ordered SnS₀.₇₅Se₀.₂₅Te (space group No. 156) by BEEF-vdW (remark: doubtful: it relaxed to a cell whose proportions differ from the given one's by over 8%) → volume 30.8 Å³ per atom
Ge₂IrLaPt (space group No. 119) by BLYP (remark: doubtful: it relaxed to a cell whose proportions differ from the given one's by over 8%) → density of states within about 0.2 eV of the Fermi level 0.974 states/eV per atom
β-MnNi, uniaxial strain ε = +0.8% along [110] by MEAM (force field) → energy relative to the unstrained cell -2.033 meV/atom, uniaxial stress, positive in tension -3.087 GPa
ordered MgZn₀.₅Cd₀.₅TiO₄ (space group No. 44) by r2SCAN → energy of formation -2.70 eV per atom
2H-SiC (space group P63mc), +1.6% biaxial strain in the (11-20) plane by GFN1-xTB (tight binding) → volume 11.6 Å³ per atom [experiment: unstrained SiC (P63mc): volume 10.34 Å³/atom (diffraction)]
NbPt (space group No. 38) by r2SCAN → volume 16.6 Å³ per atom
ordered Ge₀.₅Sn₀.₅PbC (space group No. 119) by LDA → energy of formation 1.07 eV per atom
YAl2GaN4 (space group Pmm2) by PBEsol → energy of formation -1.13 eV per atom
MoNiAs (space group P-62m) by HSE06 (remark: doubtful: it includes the strain energy of another functional's geometry) → energy of formation -0.26 eV per atom
Co4Ni (space group Immm), +1.2% biaxial strain in the (100) plane by HSE06 → density of states within about 0.2 eV of the Fermi level 0.252 states/eV per atom, spin polarisation near the Fermi level -5.53 %, largest spin moment on one atom 2.205 μB, energy relative to the unstrained cell -10.41 meV/atom, mean in-plane stress, positive in tension 3.471 GPa
GeMg₂O₄ (space group No. 36) by DD-PBE0+SOC → calculated band gap 6.48 eV [experiment: GeMg2O4 (spinel, Fd-3m): optical gap 5.1 eV (film, spectroscopic ellipsometry)]
GaAl3P2Bi2 (space group R3m) by SevenNet-0 (machine-learned potential) → bulk modulus 45 GPa
Pt6Zn2N (space group Fm-3m), on the lattice of Ni6Zn2N by r2SCAN → mean distance to the nearest neighbour 2.017 Å, mean distance from the Pt site to its first shell of neighbours 1.862 Å
BaMg₂Pb₃S₆ (space group No. 12) by r2SCAN → density 5.589 g/cm³, mean distance to the nearest neighbour 2.757 Å, lattice constant a 7.196 Å, lattice constant b 12.20 Å, lattice constant c 7.164 Å, β of the conventional cell 109.1 °
K2AuCoO4 (space group Pm) by LDA → largest spin moment on one atom 1.472 μB
Cl (space group Cmce) by r2SCAN → calculated smallest direct gap 2.993 eV